DFT results

monoclinic Al1 Ga2 In3 P2 Sb4 in C2, no. 5; LDA; volume 28 Å³/atom
orthorhombic Au1 Ga1 in Pnma, no. 62, (010) slab, 7.5-Å-thick slab; r2SCAN; work function φ 4.4 eV
tetragonal Cd3 Hg2 Se1 Te4 in I-4m2, no. 119, (100) slab, 4.6-Å-thick slab; PBE; conduction band minimum below the vacuum level 3.8 eV
monoclinic As4 Ga3 In3 P2 in P2, no. 3; PBE; length of lattice vector a 5.872 angstrom; lattice constant b 5.928 angstrom; c 9.278 angstrom
monoclinic Al5 N6 Sc1 in C2/m, no. 12, sulfur-on-nitrogen substitution (site 2 of 2), substituted fraction x = 1/18; HSEsol; theoretical largest spacing between adjacent energy levels near the Fermi level 3.700 eV; theoretical energy separation between the highest filled and lowest empty states 0.000 eV
PbSe, (001) film, about 9 Å thick, with Ge for the outermost Pb; PBEsol; IP 5.3 eV
monoclinic ordered Si0.75Ge0.25O2 in C2, no. 5, neutral silicon vacancy (site 2 of 2), pure-element reservoirs, 48-atom supercell; PBE+D3 (remark: doubtful: it includes the strain energy of another functional's geometry); formation enthalpy 15.8 eV
zinc-blende Si0.5Ge0.5 in F-43m, no. 216, neutral germanium vacancy, 32 atoms per supercell; HSE06; theoretical energy separation between the highest filled and lowest empty states 0.000 eV
HfTiH4 in R-3m; r2SCAN; N(E) within ~0.4 eV of E_F 0.355 states/eV per atom
tetragonal Cu3Si (tricopper silicide) in I4/mmm, no. 139, (100) slab, 7.2-Å-thick slab; revPBE; work function φ 4.5 eV
tetragonal B2 Fe1 Ni1 in I-4m2, no. 119; r2SCAN; N(E) within ~0.4 eV of E_F 0.412 states/eV per atom; spin polarization near E_F -2.55 %; maximum local spin moment 1.484 Bohr magnetons
monoclinic Hf1 O8 Ti2 Zr1 in Pm, no. 6, neutral titanium vacancy (site 1 of 2), 24 atoms per supercell; PBEsol (remark: doubtful); maximum local spin moment 0.804 Bohr magnetons
Ca3MgCdO5 in Imm2; MACE-MPA-0 (machine-learned potential); volume 13 Å³/atom
Bi4Sb2Te9, sheet; HSE06@PBE; IP 5.3 eV
BaSrO4 in Pmn21, (100) surface, 10.1 Å film; HSE06@PBE; theoretical lowest direct band-gap energy E_dir 3.951 eV
Nb2AsP in Pc; PBE; volume 17 Å³/atom
monoclinic C6 Si5 Sn1 in C2, no. 5, neutral carbon interstitial, pure-element reservoirs, 36-atom supercell; PBEsol+D3 (remark: doubtful: it includes the strain energy of another functional's geometry); formation enthalpy 5.8 eV
monoclinic Ag2 Cu1 Sn1 in P21/m, no. 11, (010) slab, 6.8-Å-thick slab; PBEsol; N(E) within ~0.2 eV of E_F 0.331 states/eV per atom
rock-salt barium telluride in Fm-3m, no. 225, (110) slab, 14.8-Å-thick slab; SevenNet-0 (machine-learned potential); E_surf 0.4 J/m²
trigonal Mg1 O3 Zn2 in P3m1, no. 156, copper-on-magnesium substitution (site 1 of 2), substituted fraction x = 1/6; PET-OMat-S (machine-learned potential); substitutional energy 4.9 eV
trigonal As1 Ca2 Cl1 in P3m1, no. 156, neutral chlorine-on-arsenic antisite, biaxial ε_∥ = +1.5%, (0001) plane in the ordered lattice's basis, cell size 36 atoms; PBEsol (remark: doubtful: the moment doesn't fit the electron count, so bands are partly filled on this k-mesh); M_tot per cell 1.75 Bohr magnetons; maximum local spin moment 0.038 Bohr magnetons
hexagonal Fe3 Ge1 Rh3 Si2 in P-6, no. 174; SevenNet-l3i5 (machine-learned potential); Voigt–Reuss–Hill shear modulus 40.07 GPa; E_Hill 110.6 GPa; largest normal-mode wavenumber at the simulation cell's Brillouin-zone center 399.9 1/cm; Poisson's ratio ν_H in the Hill approximation 0.380; longitudinal wave speed c_L in a polycrystal 5.058 km s⁻¹; polycrystalline transverse sound velocity 2.227 km s⁻¹
orthorhombic Al1 As2 Ga1 In4 P4 in C222, no. 21; PBEsol; theoretical bandgap energy 0.6 eV
orthorhombic B2 Fe3 Ni1 in Fmm2, no. 42, (110) slab, 3.5-Å-thick slab; PBE; N(E) within ~0.2 eV of E_F 0.659 states/eV per atom; spin polarization near E_F -33.88 %; maximum local spin moment 2.451 Bohr magnetons
δ-AuSn, neutral gold vacancy, 32 atoms per supercell; PBEsol; average outward displacement of the defect's nearest neighbors -0.111 angstrom; largest displacement magnitude among host-lattice atoms 0.162 angstrom
tetragonal ordered Zr0.5Ti0.5O2 in I-4m2, no. 119; r2SCANh; theoretical bandgap energy 3.4 eV [lab value: Zr0.5Ti0.5O2 (alloy, Pbcn): band gap = 3.65 eV (diffuse reflectance at room temperature)]
CuPt-ordered Ga0.5Al0.5As in R3m, no. 160, (11-20) slab, 6.0-Å-thick slab; HSE06@PBE; IP 5.6 eV
rhombohedral ordered Sc0.75In0.25N in R-3m, no. 166; PBE (remark: doubtful); CBM effective mass 0.44 m_e
GaAl6BP8 in P-42m, neutral P vacancy (next to 3 Al and 1 Ga), 32-atom cell, from the pure elements; LDA (remark: doubtful: it includes the strain energy of another functional's geometry); formation enthalpy 4.0 eV
monoclinic Nb1 O8 Sc2 Ta1 in P2, no. 3; PBE; theoretical bandgap energy 3.6 eV
cubic Cd1 Ga4 O8 Zn1 in F-43m, no. 216; MACE-MPA-0 (machine-learned potential); enthalpy of formation -1.9 eV atom⁻¹
orthorhombic Al1 In2 N3 in Cmc21, no. 36, (100) slab, 10.3-Å-thick slab; HSE06@PBE; theoretical bandgap energy 1.8 eV